Mg4VO5 (space group C2/m), u: 2.5, j: 0.52, bands: r2scan, kelvin: 600 by r2SCAN+DMFT on the frontier bands at 600 K with U = 2.5 eV and J = 0.52 eV, paramagnetic → paramagnetic DMFT energy gap in a low-energy model of the frontier bands 1.75 eV, paramagnetic-state persistent on-site moment (one Cartesian component) from dynamical mean-field theory on the frontier bands 2.9 μ_B
rhombohedral ScTiO₃ (space group R3̄) by a test of r2SCAN+U's magnetic order (no splitting calculated) (remark: not an altermagnet) → HSE06 mean altermagnetic band splitting 0.000 eV
Ni4Ir (space group I4/m) by r²SCAN → theoretical density 12.43 g/cm3, E_compound − E_competing phases 13 meV atom⁻¹, cohesive energy per atom 5.14 eV/atom, electronic density of states at the Fermi level N(E_F) 1.25 per eV per atom
Cs7Ni4F15 (space group P21/c) by r2SCAN+U → formation enthalpy -2.71 eV/atom
cubic Co₂FeSi (space group Fm3̄m) by OFR2 → maximum local magnetic moment 2.89 μ_B, volume magnetization μ_0M 1.53 T, absolute DOS spin polarization at E_F 43 %, energy of the lowest non-ferromagnetic order relative to the ferromagnetic state 114 meV per magnetic atom; vs observed: ordered moment = 2.6 μB (L2_1 full Heusler, for Fe, 300 K, XMCD at L2), saturation magnetisation = 1.508 T (L21)
NdP5 (space group P21/m) by r²SCAN → V/N 21.6 Å³/atom
tetragonal SrAu₃Ge (space group P4/nmm) by r²SCAN → formation enthalpy -0.56 eV/atom
trigonal AlSiCN (space group P3m1) by r2SCAN+rVV10 → theoretical density 3.25 g/cm3, E_compound − E_competing phases 39 meV atom⁻¹, cohesive energy per atom 6.23 eV/atom
orthorhombic GdScO₃ (space group Pnma) by r²SCAN → canting angle from collinear alignment of the spin spiral's closest spins that rotate relative to each other 0.00 °, twist rate of the spin spiral 0 ° per nm
CsSn2(AsO4)3 (space group R-3c) by HSE06 → theoretical bandgap 4.25 eV
trigonal MnFe₄Ga (space group P3̄m1), (112̄1) face by r²SCAN → work function φ 4.13 eV
BaNiZn2 (space group Cmcm) by r²SCAN → elastic shear modulus 25 GPa, elastic modulus (E) 63 GPa